First-principles data

At the r2SCAN meta-GGA level, delta-H4NBr shows a lattice constant a of 4.010 Å, a density of 2.522 g/cm³, a mean distance to the nearest neighbour of 1.268 Å and a shortest distance between two atoms of 1.033 Å. Experimentally, H4NBr (P-43m) has a = 4 Å (diffraction). Experimentally, H4NBr (solid, Pm-3m) has a density of 2.4314 g/cm³ (single crystal, 300 K).